r2SCAN+U predicts that AlRh3Ir8V12O48 [C2/m] has a bulk modulus of 110 GPa.
r2SCAN+rVV10 gives Na2Si3B12 [P42/mmc] a bulk modulus of 153 GPa.
r2SCAN gives rhombohedral Mg$_{2}$Hg [R$\bar{3}$m, no. 166] a bulk modulus of 46 GPa.
r2SCAN gives tetragonal Mg$_{2}$HgIn$_{2}$SnGe$_{2}$P$_{8}$ [P$\bar{4}$, no. 81] a bulk modulus of 69 GPa.
r2SCAN gives tetragonal LaCoSn [P4/nmm, no. 129] a bulk modulus of 61 GPa.
r2SCAN gives rhombohedral Mn$_{7}$Fe$_{2}$S$_{8}$ [R$\bar{3}$m, no. 166] a bulk modulus of 54 GPa.
r2SCAN predicts that monoclinic Ag$_{2}$AuSn$_{5}$P$_{6}$ [Cm, no. 8] has a bulk modulus of 62 GPa.
r2SCAN gives tetragonal K$_{3}$IrB [P4/nmm, no. 129] a bulk modulus of 17 GPa.
r2SCAN gives rhombohedral NaY$_{2}$InS$_{4}$ [R$\bar{3}$m, no. 166] a bulk modulus of 48 GPa.
r2SCAN+U gives orthorhombic SrNiO$_{2}$ [Pmmn, no. 59] a bulk modulus of 122 GPa.
r2SCAN+U gives orthorhombic Na$_{2}$NiO$_{2}$ [Cmc2$_{1}$, no. 36] a bulk modulus of 83 GPa.
PBEsol predicts that tetragonal Y$_{3}$SiSe$_{2}$ [I4/mmm, no. 139] has a bulk modulus of 80 GPa.
r2SCAN predicts that ZnGeTeO6 [P312] has a bulk modulus of 154 GPa.
r2SCAN+rVV10 gives half-Heusler MgNiBi a bulk modulus of 81 GPa.
r2SCAN gives Rb3B3C12N3H2 [P321] a bulk modulus of 85 GPa.
r2SCAN gives cubic MnNi$_{4}$Al$_{3}$ [Im$\bar{3}$m, no. 229] a bulk modulus of 170 GPa.
r2SCAN+U predicts that orthorhombic La$_{2}$NiO$_{4}$ [Immm, no. 71] has a bulk modulus of 137 GPa.
r2SCAN predicts that tetragonal Na$_{3}$MgP [P4/nmm, no. 129] has a bulk modulus of 15 GPa.
r2SCAN+rVV10 gives Cu3TiTe3I [R3m] a bulk modulus of 32 GPa.
r2SCAN predicts that tetragonal Pd$_{5}$GaI$_{2}$ [I4/mmm, no. 139] has a bulk modulus of 26 GPa.
r2SCAN+D4 gives SiTeO4 [P21/m] a bulk modulus of 44 GPa.
r2SCAN predicts that monoclinic Rh$_{6}$Sn$_{5}$Bi [P2$_{1}$/m, no. 11] has a bulk modulus of 128 GPa.
r2SCAN+rVV10 gives Ge4TeSe3 [R3m] a bulk modulus of 37 GPa. When Ge4TeSe3 (alloy, P63mc) is measured, the bulk modulus is 20 GPa (synchrotron powder XRD in a diamond anvil cell).
r2SCAN+rVV10 gives rhombohedral Co$_{3}$Te$_{8}$ [R$\bar{3}$, no. 148] a bulk modulus of 62 GPa.
r2SCAN+rVV10 gives monoclinic Ta$_{4}$As$_{3}$ [C2/m, no. 12] a bulk modulus of 107 GPa.
r2SCAN gives trigonal Cs$_{2}$TiMo$_{3}$O$_{12}$ [P321, no. 150] a bulk modulus of 14 GPa.
r2SCAN predicts that rhombohedral Ba$_{4}$ZrO$_{6}$ [R$\bar{3}$c, no. 167] has a bulk modulus of 83 GPa.
r2SCAN+rVV10 gives triclinic Na$_{2}$SbAsSe$_{4}$ [P$\bar{1}$, no. 2] a bulk modulus of 20 GPa.
r2SCAN+U gives orthorhombic Sr$_{3}$Cu$_{2}$O$_{5}$ [Immm, no. 71] a bulk modulus of 113 GPa.
r2SCAN predicts that Cs4Pr2Se3S4 [P2] has a bulk modulus of 30 GPa.
r2SCAN gives tetragonal Ba$_{2}$SiSb$_{4}$ [I$\bar{4}$2d, no. 122] a bulk modulus of 34 GPa.
r2SCAN+rVV10 gives rhombohedral NaSbSe$_{2}$ [R$\bar{3}$m, no. 166] a bulk modulus of 42 GPa.